Simulation summary

wurtzite-stannite Cu2CdGeS4 [Pmn21] | HSE06 | crystallographic density D$_{x}$: 4.537 g cm⁻³ | average distance from each atom to its closest neighbor: 2.293 Å | cell length a: 7.738 Å | b-axis lattice constant: 6.589 Å | unit-cell parameter c: 6.322 Å | average distance from Ge to its 4 nearest neighbors: 2.235 Å; vs expt.: density 4.6 g/cm³ (orthorhombic, from X-ray cell), a = 7.705 Å (powder X-ray diffraction, on the paper's own axes)
cubic Li$_{4}$Cl$_{3}$Br [No. 221], -1.2% biaxial strain in the (001) plane | HSE06 | crystallographic density D$_{x}$: 2.540 g cm⁻³ | average distance from each atom to its closest neighbor: 2.577 Å | min. Li–1NN distance: 2.577 Å | longest Li–neighbour distance in the first coordination sphere: 2.634 Å | out-of-plane strain normal to (001): 1.017 %